When PbHg2F6 [P321] is calculated with HSE06, the calculated E_gap is 2.93 eV.

We ran r2SCAN+U on MnFe2O4 (manganese ferrite) [R-3] and found that its calculated E_gap is 2.75 eV. Experiment gives MnFe2O4 (Fd-3m) an optical gap of 1.5 eV (nanostructure, 6 nm, diffuse reflectance).

When InOsO4 [P21/c] is calculated with r²SCAN, the calculated E_gap is 0.48 eV.

When Co5Ni2In11 [C2] is calculated with r²SCAN, the calculated E_gap is 0.00 eV.

When SrScZrN3 [Pmmn] is calculated with r²SCAN, the calculated E_gap is 0.81 eV.

When HfHO [P4/nmm] is calculated with r2SCAN+rVV10, the calculated E_gap is 0.00 eV.

We ran HSE06 on Cs2Os2O3(PO4)2 [R32] and found that its calculated E_gap is 2.18 eV.

We ran r2SCAN+rVV10 on GaTiSbO6 [Imm2] and found that its calculated E_gap is 2.19 eV.